First-principles data

| Crystal | Symmetry | Case | measured | Theory | Remark | Mean atomic volume [A^3/atom] |
|---|---|---|---|---|---|---|
| TiSiGe | Amm2, No. 38 | -0.75% biaxial strain in the (010) plane | - | HISS | - | 14.5 |
| molysite (ferric chloride) | - | - | volume 23.04 Å³/atom (diffraction) | rev-vdW-DF2 | not the ground state | 22.7 |
| Ca2MgO3 | P-3m1, No. 164 | - | - | DFT (r2SCAN) | - | 12.3 |
| KCuGaF6 | C2 | - | KCuGaF6 (P21/c): volume 13.52 Å³/atom (diffraction) | DFT (r2SCAN) | - | 15.0 |
| high quartz (silica) | - | +0.8% uniaxial strain along [0001] | unstrained SiO2 (P6222): volume 13.23 Å³/atom (diffraction) | DFT (r2SCAN) | - | 13.7 |
| ordered Hg0.4Zn0.6S0.2Se0.8 | R3m, No. 160 | - | - | DFT (LDA) | - | 23.9 |
| Pt2Ni3In4 | P3m1, No. 156 | - | - | MACE-MPA-0 (machine-learned potential) | - | 18.3 |
| Ni3Cu2Al | C2/m, No. 12 | - | - | EAM (force field) | doubtful | 12.5 |
| Ag2Cu3CoSn2 | Pm | at 8 GPa | - | PET-OMat-S (machine-learned potential) | - | 14.8 |
| monoclinic Y2O3 | C2/m | - | Y2O3 (Ia-3): volume 14.81 Å³/atom (diffraction) | DFT-PBEsol | - | 13.5 |
| Ti5Mn3 | P4/mmm | - | - | PET-OMat-S (machine-learned potential) | - | 14.3 |
| 2H-indium arsenide | - | +3% uniaxial strain along [0001] | unstrained InAs (F-43m): volume 27.79 Å³/atom (diffraction) | DFT (r2SCAN) | - | 29.0 |
| ordered Sn0.5Si3.5Ge3C | R3m, No. 160 | -1.6% biaxial strain in the (0001) plane | - | PET-OMat-S (machine-learned potential) | - | 19.2 |
| HfPdAg | I4mm, No. 107 | +0.5% uniaxial strain along [110] | - | optPBE-vdW | - | 18.1 |
| KAlSe2 | I4/mcm, No. 140 | - | - | revTPSS | - | 26.1 |
| PbCd3Se3Te | Pmm2, No. 25 | - | - | hybrid DFT (HSE06) | - | 33.2 |